First-principles data

We ran DFT (PBEsol) on cubic SrTiO$_{3}$ (space group Pm$\bar{3}$m, #221) (+1.5% strain along [111], no Poisson relaxation) and found that its calculated minimum direct band gap is 2.060 eV. Experiment gives unstrained SrTiO3 (cubic perovskite, Pm-3m) a smallest direct gap of 3.75 eV (Γ-Γ).
We ran hybrid DFT (HSE06) on monoclinic TaNb$_{2}$PO$_{10}$ (space group Pm, #6) and found that its calculated minimum direct band gap is 2.999 eV.
We ran HSE06@PBE on monoclinic CaCd$_{2}$ZnO$_{4}$ (space group Pm, #6) (strained +1.2% in shear between [010] and [001]) and found that its calculated minimum direct band gap is 2.010 eV.
We ran GFN1-xTB (tight binding) on monoclinic WSSe (space group Cm, #8) (ε$_{biax}$ = +1.6% in the (100) plane) and found that its calculated minimum direct band gap is 1.466 eV. Experimentally, WSSe (alloy, P63/mmc) has an optical gap of 1.77 eV (1 layer, micro-photoluminescence peak).